Simulation summary

Compound; Symmetry; Case; Theory; Remark; Result; measured
PdNiBr6; R-3, #148; -; revTPSS; not the ground state; highest spin magnetic moment among all atomic sites 1.253 Bohr magnetons; -
KNa2ZnH5; Immm, #71; (001) biaxial strain, ε = -1%; r2SCAN+D3(BJ)-ATM; -; "strain energy Es 0.612 meV per atom; average in-plane stress (tensile positive) -0.795 GPa"; -
AuCuSc2Te4; I-42m, #121; cell parameters taken from AuCuIn2Te4; PBEsol; -; computed minimum direct band gap 0.632 eV; -
Cd3Zn5S6Se2; P3m1, #156; -; MACE-MPA-0 (machine-learned potential); -; volume 23.3 Å3/atom; -
orthorhombic MgSiN2; Pna2_1, #33; (001) biaxial strain, ε = -0.8%; r2SCAN; -; "longest Si bond length in the first coordination shell 1.750 Å; perpendicular strain ε⊥ along the (001) normal 0.450 %"; -
LiFe2IO6; R3, #146; -; r2SCAN; -; frequency of the lowest Γ-point optical mode (negative values denote imaginary frequencies) 102.2 cm⁻¹; -
TaVGe; P4/nmm, #129; -; r2SCAN; -; ρ0λ along c 14.12 10⁻¹⁶ Ω m²; -
TiFeNiAl; F-43m, #216; -; LDA; -; magnetization M 0.00 μB/atom; -
NbHfCN; I-4m2, #119; -; MACE-MPA-0 (machine-learned potential); -; volume 11.6 Å3/atom; -
YPd2Sn; Fm-3m, #225; -; HSE06; -; volume 19.2 Å3/atom; volume = 18.96 Å³/atom (diffraction)
MgCdSTe; R3m, #160; -; r2SCAN; -; "a-axis lattice constant 4.315 Å; lattice constant c 21.42 Å; mass per unit volume 4.276 g/cm3; average nearest-neighbor distance 2.607 Å; shortest S–X distance (X in the first shell) 2.552 Å; longest S bond length in the first coordination shell 2.559 Å"; -
Mg2Nb2Se7; C2/m, #12; -; SevenNet-0 (machine-learned potential); -; volume 28.9 Å3/atom; -